DFT results

| Crystal | Space group | System | Functional | Result | lab value |
|---|---|---|---|---|---|
| aragonite-type barium carbonate | - | - | revPBE+D3 | lattice parameter a 6.449 Å; b-axis lattice constant 5.368 Å; cell parameter along the c axis 8.965 Å | a = 6.428, b = 5.316, c = 8.892 Å (diffraction, on the paper's own axes) |
| jeppeite (potassium hexatitanate) | - | - | B3LYP | lattice parameter a 15.797 Å; b-axis lattice constant 3.790 Å; cell parameter along the c axis 9.222 Å; ∠(a, c) 100.40 ° | - |
| willemite-type zinc orthogermanate | - | - | vdW-DF2 | lattice parameter a 14.667 Å; cell parameter along the c axis 9.823 Å | a = 14.19, c = 9.46 Å (R-3) |
| scheelite calcium tungsten oxide | - | - | vdW-DF3-opt2 | lattice parameter a 5.237 Å; cell parameter along the c axis 11.314 Å | a = 5.244, c = 11.375 Å (scheelite, 303 K, X-ray powder diffraction) |
| K2Au2SnS4 | P-1 | - | LAK | lattice parameter a 7.441 Å; b-axis lattice constant 8.232 Å; cell parameter along the c axis 9.374 Å; angle between the b and c axes 71.77 °; ∠(a, c) 82.24 °; unit-cell parameter γ 68.65 ° | - |
| caesium chromate | #62 | - | DFT-r2SCAN | lattice parameter a 8.471 Å; b-axis lattice constant 6.309 Å; cell parameter along the c axis 11.211 Å | a = 8.363, b = 6.226, c = 11.135 Å (diffraction, on the paper's own axes) |
| paraelectric SbSI | Pnma | - | HSE06+D3 | lattice parameter a 8.324 Å; b-axis lattice constant 4.022 Å; cell parameter along the c axis 9.958 Å | a = 8.533, b = 4.104, c = 10.142 Å (powder, 300 K, synchrotron XRD, on the paper's own axes) |
| NaCl-type thulium(II) telluride | - | valence configuration includes 4f | r²SCAN+U | lattice parameter a 6.372 Å | a = 6.338 Å (diffraction) |
| rocksalt yttrium monosulphide | #225 | - | HSEsol | lattice parameter a 5.458 Å | a = 5.49 Å |
| CuAlTe2 | I-42d | - | DFT-r2SCAN | lattice parameter a 6.043 Å; cell parameter along the c axis 11.990 Å | a = 5.976, c = 11.8 Å (chalcopyrite, 298 K) |
| perovskite terbium scandate | - | - | DFT-PBE | lattice parameter a 5.753 Å; b-axis lattice constant 7.988 Å; cell parameter along the c axis 5.468 Å | a = 5.729, b = 7.917, c = 5.465 Å (diffraction, on the paper's own axes) |
| layered monoclinic germanium(IV) sulfide | - | - | HSEsol | lattice parameter a 6.727 Å; b-axis lattice constant 16.159 Å; cell parameter along the c axis 12.161 Å; ∠(a, c) 91.17 ° | a = 6.695, b = 16.037, c = 11.423 Å (monoclinic layered, single crystal, 300 K, single-crystal X-ray diffraction, on the paper's own axes) |
| hcp yttrium | - | - | DFT-HSE06 | lattice parameter a 3.650 Å; cell parameter along the c axis 5.886 Å | a = 3.65, c = 5.741 Å (hcp, 298 K) |
| titanium(IV) bromide | #205 | - | optB88-vdW | lattice parameter a 11.117 Å | a = 11.272 Å (cubic) |
| body-centered cubic metallic lithium | - | - | AM05 | lattice parameter a 3.453 Å | a = 3.51 Å (bcc, higher-temperature allotrope) |
| monoclinic KClO3 | P21/m | - | LAK | lattice parameter a 4.585 Å; b-axis lattice constant 5.514 Å; cell parameter along the c axis 6.760 Å; ∠(a, c) 107.36 ° | a = 4.657, b = 5.591, c = 7.099 Å (single crystal, single-crystal X-ray diffraction, on the paper's own axes) |